Computed values

Crystal & Space group & Case & Method & Calculated widest gap near the Fermi level [eV] & Calculated gap between filled and empty levels [eV] & observed \\
\hline
ScInSiGeO7 & P1 & F substituting for O (site 2 of 7), 1 in 21 & PBE & 2.618 & 0.000 & - \\
orthorhombic InCl & Cmcm, no. 63 & neutral H interstitial defect, 24-atom cell & r2SCAN & 0.854 & 0.327 & - \\
cubic NbTaK2O6 & Fm-3m, no. 225 & Na on the K site, 1 in 8 & HSE06@PBE & 3.800 & 3.800 & undoped KTa0.5Nb0.5O3 (alloy): band gap = 3.6 eV \\
Ge3Si3N8 & P-6 & - & HSE06@PBE & 4.473 & 4.473 & - \\
monoclinic Al6GaP7 & Cm, no. 8 & - & LDA & 1.431 & 1.431 & - \\
RbCdScN2 & Pmm2 & Cs substituting for Rb, 1 in 6 & r2SCAN & 0.645 & 0.645 & - \\
LiGeNbO5 & Pnma & neutral O vacancy (site 1 of 4), 32-atom cell & PBEsol & 2.748 & 2.748 & - \\
monoclinic AlInSe2 & Cm, no. 8 & neutral Al-on-In antisite defect (site 1 of 3), 36-atom cell & optB88-vdW & 1.164 & 1.164 & - \\
monoclinic MoWSeTe3 & Cm, no. 8 & - & PBE0 & 1.831 & 1.831 & - \\
monoclinic Ga2Cu2SSe3 & C2, no. 5 & neutral missing Se atom (site 1 of 2), 32-atom cell & HSE06 & 1.528 & 1.528 & undoped CuGaS0.5Se1.5 (alloy, I-42d): band gap = 1.87 eV (experimental value quoted from Samanta) \\
Sc4AlN5 & C2/m & neutral N vacancy (next to 6 Sc), 30-atom cell & LDA & 0.547 & 0.000 & - \\
InGaSe2 & P3m1 & - & HSE03 & 1.056 & 1.056 & - \\